DFT results

According to PBEsol, CuCdGaSe3 [Cm] has a volume of 23.5 Å³ per atom. At the PBEsol level, monoclinic SnIn4O8 [C2/m] shows a volume of 14.3 Å³ per atom. At the PBEsol level, hexagonal Ti3C2Ta [P63/mmc] shows a volume of 12.6 Å³ per atom. According to PET-OMAD-S (machine-learned potential), hexagonal Si [P-62m] (remark: doubtful: it relaxed to a cell whose proportions differ from the given one's by over 8%) has a volume of 14.2 Å³ per atom. In experiments on Si (Fd-3m), the volume is 20.02 Å³/atom (300 K, diffraction). At the mBEEF level, hexagonal GaRbPH [P63mc] shows a volume of 22.0 Å³ per atom. According to PET-OMAD-S (machine-learned potential), orthorhombic Al2Ga2N3P [Cmm2] has a volume of 13.0 Å³ per atom. At the PBEsol level, orthorhombic MoTa [Cmmm] shows a volume of 16.4 Å³ per atom. According to HSE06, tetragonal FeLiI4 [I-4] has a volume of 43.1 Å³ per atom. At the HSE06 level, monoclinic SiO2 [P21/c] shows a volume of 15.2 Å³ per atom. In experiments on SiO2 (P3221), the volume is 12.56 Å³/atom (diffraction). At the SG4 level, La2AgZn3 [Cm] shows a volume of 21.8 Å³ per atom. At the r²SCAN level, AgCuCdGeSeS3 [P1] shows a volume of 22.1 Å³ per atom. According to r²SCAN, monoclinic Ga2CuAuTeSe3 [Cm] has a volume of 24.5 Å³ per atom.